Calculated properties

CaGa2 in P6_3/mmc, no. 194
functional: r²SCAN
formation enthalpy: -0.60 eV per atom
experimental value: formation enthalpy -116 kJ/mol, or -0.402 eV per atom (give or take 0.05, at 298 K, by liquid-gallium solution calorimetry)

HgNbO3 in P-3
functional: r²SCAN+rVV10
electron density-of-states effective mass: 4.39 m0
smallest principal value of the conduction-band effective mass tensor: 0.51 m0
largest principal value of the conduction-band effective mass tensor: 2.09 m0
energy separation to the next conduction band at the CBM: 1.05 eV
hole density-of-states effective mass: 1.92 m0
hole effective mass in the lightest direction: 0.42 m0

Na3BO3 (sodium orthoborate) in Imm2, no. 44
functional: PBEsol
electronic part of the relative permittivity (ε_el): 2.47
frequency of the lowest-lying optic mode at the zone centre: 93 cm^-1
highest optical phonon frequency for q → 0 including the nonanalytic term: 1312 cm^-1
1/ε_∞ − 1/ε_0: 0.261

WOBrCl in C2/m
functional: r²SCAN+rVV10
minimum plasma frequency over polarization directions: 0.48 eV
solar absorptance α_s (flat surface): 61 %
LSPR quality factor −ε′/ε″ (λ = 633 nm): 0.00
R(633 nm): 39 %